Computed values

1. MnFeF5 [Cmme]: r2SCAN+U maximum atomic magnetic moment μ_max 4.07 μB, μ0M 0.00 T, energy change from FM to the most stable non-FM ordering -79.7 meV per magnetic atom
2. LiV3Se4 [P-43m, No. 215]: r2SCAN meta-GGA maximum atomic magnetic moment μ_max 2.27 μB, μ0M 0.49 T, magnitude of the spin polarization at the Fermi level 100 %, energy change from FM to the most stable non-FM ordering 84 meV per magnetic atom
3. LaVMn2 [P3]: r2SCAN meta-GGA maximum atomic magnetic moment μ_max 3.71 μB, μ0M 0.03 T, magnitude of the spin polarization at the Fermi level 53 %
4. Fe2SiO4(PO4) [Pmma, No. 51]: r2SCAN+U maximum atomic magnetic moment μ_max 4.01 μB, μ0M 0.82 T, magnitude of the spin polarization at the Fermi level 95 %, energy change from FM to the most stable non-FM ordering 8 meV per magnetic atom
5. Ti4Co2Pd3Sn4 [P42/nmc, No. 137]: r2SCAN meta-GGA (remark: the magnetic order is undecided) maximum atomic magnetic moment μ_max 1.38 μB, μ0M 0.10 T, magnitude of the spin polarization at the Fermi level 55 %, energy change from FM to the most stable non-FM ordering 0.0 meV per magnetic atom
6. Y2Cu2O5 [P21/m]: r2SCAN+U maximum atomic magnetic moment μ_max 0.62 μB, μ0M 0.00 T, energy change from FM to the most stable non-FM ordering -35 meV per magnetic atom
7. InTiN2 [R-3m, No. 166]: r2SCAN meta-GGA maximum atomic magnetic moment μ_max 0.54 μB, μ0M 0.00 T, magnitude of the spin polarization at the Fermi level 0.00 %, energy change from FM to the most stable non-FM ordering -6 meV per magnetic atom
8. Sc2Co3Ni5 [R3m, No. 160]: r2SCAN meta-GGA (remark: the magnetic order is undecided) maximum atomic magnetic moment μ_max 1.99 μB, μ0M 0.58 T, magnitude of the spin polarization at the Fermi level 56 %, energy change from FM to the most stable non-FM ordering 3 meV per magnetic atom
9. MgCd2IrO6 [P21/c, No. 14]: HSE06 hybrid DFT maximum atomic magnetic moment μ_max 1.21 μB, μ0M 0.00 T, energy change from FM to the most stable non-FM ordering -48 meV per magnetic atom
10. Fe5Al8 [P4/mmm, No. 123]: r2SCAN meta-GGA (remark: the magnetic order is undecided) maximum atomic magnetic moment μ_max 2.13 μB, μ0M 0.13 T, magnitude of the spin polarization at the Fermi level 16 %, energy change from FM to the most stable non-FM ordering -73.1 meV per magnetic atom
11. Mn4N3 [Cmmm]: r2SCAN meta-GGA maximum atomic magnetic moment μ_max 3.26 μB, μ0M 0.05 T, magnitude of the spin polarization at the Fermi level 12 %, energy change from FM to the most stable non-FM ordering -251 meV per magnetic atom
12. Cu4O3 [I41/amd]: r2SCAN+U maximum atomic magnetic moment μ_max 0.64 μB, μ0M 0.00 T, energy change from FM to the most stable non-FM ordering -18 meV per magnetic atom; vs expt.: ordered moment 0.46 μB (single crystal, for Cu, single-crystal neutron diffraction)
13. LaFe5P3 [Cmcm]: r2SCAN meta-GGA maximum atomic magnetic moment μ_max 2.58 μB, μ0M 1.12 T, magnitude of the spin polarization at the Fermi level 17 %, energy change from FM to the most stable non-FM ordering 7 meV per magnetic atom
14. cubic barium ruthenate: r2SCAN meta-GGA maximum atomic magnetic moment μ_max 1.23 μB, μ0M 0.39 T, magnitude of the spin polarization at the Fermi level 59 %, energy change from FM to the most stable non-FM ordering 24 meV per magnetic atom; vs expt.: saturation moment per atom 0.16 μB (3C cubic perovskite)
15. Ti6CuGa [Pm-3]: r2SCAN meta-GGA (remark: the magnetic order is undecided) maximum atomic magnetic moment μ_max 0.06 μB, μ0M 0.05 T, magnitude of the spin polarization at the Fermi level 14 %, energy change from FM to the most stable non-FM ordering 0.0 meV per magnetic atom
16. Nb2Fe [Pmmm, No. 47]: GGA-PBEsol maximum atomic magnetic moment μ_max 1.16 μB, μ0M 0.20 T, magnitude of the spin polarization at the Fermi level 18 %, energy change from FM to the most stable non-FM ordering 11 meV per magnetic atom
17. Ni2WO6 [P-1]: r2SCAN+U maximum atomic magnetic moment μ_max 1.59 μB, μ0M 0.24 T, magnitude of the spin polarization at the Fermi level 100 %, energy change from FM to the most stable non-FM ordering 7 meV per magnetic atom
18. AgFeO(SeO3) [Pbca, No. 61]: r2SCAN+U+rVV10 maximum atomic magnetic moment μ_max 3.88 μB, μ0M 0.00 T, energy change from FM to the most stable non-FM ordering -151 meV per magnetic atom
19. ZrCoNi2P [Pmmn, No. 59]: r2SCAN+rVV10 (remark: the magnetic order is undecided) maximum atomic magnetic moment μ_max 1.75 μB, μ0M 0.35 T, magnitude of the spin polarization at the Fermi level 29 %, energy change from FM to the most stable non-FM ordering 1 meV per magnetic atom
20. NiB2O4 [C2/c]: r2SCAN+U maximum atomic magnetic moment μ_max 1.71 μB, μ0M 0.00 T, energy change from FM to the most stable non-FM ordering -7 meV per magnetic atom
21. Y2CoSe2F4 [P2/m, No. 10]: r2SCAN+rVV10 maximum atomic magnetic moment μ_max 2.30 μB, μ0M 0.00 T, energy change from FM to the most stable non-FM ordering -89 meV per magnetic atom
22. NiCoO3 [R3]: r2SCAN+U maximum atomic magnetic moment μ_max 1.50 μB, μ0M 0.26 T, energy change from FM to the most stable non-FM ordering 111 meV per magnetic atom
23. MnV11N6H2 [Cm, No. 8]: r2SCAN meta-GGA (remark: the magnetic order is undecided) maximum atomic magnetic moment μ_max 2.75 μB, μ0M 0.17 T, magnitude of the spin polarization at the Fermi level 12 %, energy change from FM to the most stable non-FM ordering 2 meV per magnetic atom
24. MnGeBO5 [P-1, No. 2]: r2SCAN+U maximum atomic magnetic moment μ_max 3.28 μB, μ0M 0.00 T, energy change from FM to the most stable non-FM ordering -16 meV per magnetic atom
25. Nd2EuVSe6 [P21212, No. 18]: r2SCAN meta-GGA (remark: 4f moments left out; the magnetic order is undecided) maximum atomic magnetic moment μ_max 6.63 μB, μ0M 0.37 T, magnitude of the spin polarization at the Fermi level 99 %, energy change from FM to the most stable non-FM ordering 2 meV per magnetic atom
26. MnRu2Se5 [C2/m, No. 12]: r2SCAN+rVV10 (remark: the magnetic order is undecided) maximum atomic magnetic moment μ_max 3.23 μB, μ0M 0.22 T, magnitude of the spin polarization at the Fermi level 84 %, energy change from FM to the most stable non-FM ordering 3 meV per magnetic atom
27. MgMn2Ga [I4/mmm]: r2SCAN meta-GGA maximum atomic magnetic moment μ_max 3.84 μB, μ0M 0.00 T, magnitude of the spin polarization at the Fermi level 0.00 %, energy change from FM to the most stable non-FM ordering -12 meV per magnetic atom
28. BaSrCa2Re4O12 [P42mc]: HSE06 hybrid DFT maximum atomic magnetic moment μ_max 1.31 μB, μ0M 0.00 T, energy change from FM to the most stable non-FM ordering -378 meV per magnetic atom
29. CaIr2O5 [P21/m, No. 11]: r2SCAN meta-GGA (remark: the magnetic order is undecided) maximum atomic magnetic moment μ_max 0.29 μB, μ0M 0.00 T, magnitude of the spin polarization at the Fermi level 0.00 %, energy change from FM to the most stable non-FM ordering -3 meV per magnetic atom
30. Bi2MnSnS6 [P21/c, No. 14]: r2SCAN+rVV10 maximum atomic magnetic moment μ_max 4.27 μB, μ0M 0.00 T, energy change from FM to the most stable non-FM ordering -9 meV per magnetic atom
31. CuPt2ScO6 [P-1, No. 2]: r2SCAN meta-GGA (remark: the magnetic order is undecided) maximum atomic magnetic moment μ_max 0.67 μB, μ0M 0.01 T, magnitude of the spin polarization at the Fermi level 5 %, energy change from FM to the most stable non-FM ordering -1 meV per magnetic atom
32. Cu12Fe17RuO40 [C2/m]: r2SCAN meta-GGA (remark: the magnetic order is undecided) maximum atomic magnetic moment μ_max 3.84 μB, μ0M 0.32 T, magnitude of the spin polarization at the Fermi level 99 %, energy change from FM to the most stable non-FM ordering -212 meV per magnetic atom